* Ru2Ni [P-3m1]: PBE B0 257 GPa
* indium(II) sulfide [No. 225]: PBEsol B0 68 GPa
* Nb2ZrTi3N6 [No. 156]: PET-OMat-S (machine-learned potential) B0 264 GPa
* Ca3SiS [No. 74]: PET-OMAD-S+D3(BJ) (machine-learned potential) B0 46 GPa
* AlGaIn2O6 [No. 187]: SevenNet-0+D3(BJ) (machine-learned potential) B0 182 GPa
* silver hydrogen difluoride [No. 166]: PBEsol B0 46 GPa
* NbTaP2 [No. 44]: PBEsol B0 211 GPa
* body-centered cubic wolfram: LDA B0 345 GPa; vs expt.: bulk modulus = 300 GPa (single crystal, from single-crystal elastic constants)
* In4NPAs2 [No. 82]: MACE-MPA-0+D3(BJ) (machine-learned potential) B0 74 GPa
* AlGa2P2As [No. 156]: GFN1-xTB (tight binding) B0 60 GPa
* MoSn2 [P6222]: PBE B0 117 GPa
* Al2InP3 [No. 156], at the lattice parameters of InAl2As3: PBE B0 42 GPa
* CSi3 [P-4m2]: PBE B0 121 GPa
* RuNbO4 [Cmmm]: MACE-MPA-0 (machine-learned potential) B0 203 GPa
* CSi7 [No. 121]: GFN1-xTB (tight binding) B0 108 GPa
* CdZr2NiIn [Cmmm]: PET-OMat-S (machine-learned potential) B0 95 GPa
* Al2NiCo [No. 65]: MEAM (force field) (remark: doubtful: it relaxed to a cell whose proportions differ from the given one's by over 8%) B0 160 GPa
* Nb2TaHfC4 [No. 65]: MACE-MPA-0 (machine-learned potential) B0 332 GPa
* PbZrSr2O6 [No. 123], at the lattice parameters of Ba2ZrPbO6: PBE B0 109 GPa
* PtPdGe2 [No. 99]: MACE-MPA-0 (machine-learned potential) B0 127 GPa
* In8P2As3Sb3 [P3m1]: MACE-MPA-0 (machine-learned potential) B0 48 GPa
* Ni3PdRu4Si4 [No. 6]: PET-OMat-S (machine-learned potential) B0 211 GPa
* PbGe3 [P-4m2]: r2SCAN+rVV10 B0 55 GPa
* hafnium zirconate [No. 119]: PET-OMat-S (machine-learned potential) B0 179 GPa
* β-trisilicon tetranitride [No. 176], starting from the P63 structure: PBEsol B0 243 GPa; vs expt.: bulk modulus = 270 GPa (equation of state)
* rock-salt CdS [Fm-3m]: CHGNet 0.3.0 (machine-learned potential) B0 75 GPa; vs expt.: CdS (wurtzite, P63mc): bulk modulus = 62 GPa (298 K)
* ZrW [Cmmm]: RPBE B0 169 GPa
* CuAgCs2O2 [No. 12]: PBEsol B0 22 GPa
* Al6CuRu [No. 187]: PET-OMat-S (machine-learned potential) B0 112 GPa
* CuNa2KO2 [No. 107]: r²SCAN B0 44 GPa
* C7Sn [No. 8]: GFN1-xTB (tight binding) (remark: doubtful: it relaxed to a cell whose proportions differ from the given one's by over 8%) B0 141 GPa
* hcp strontium [No. 194]: AM05 B0 12 GPa; vs expt.: Sr (Fm-3m): bulk modulus = 12.1 GPa (isothermal, piston-cylinder compression)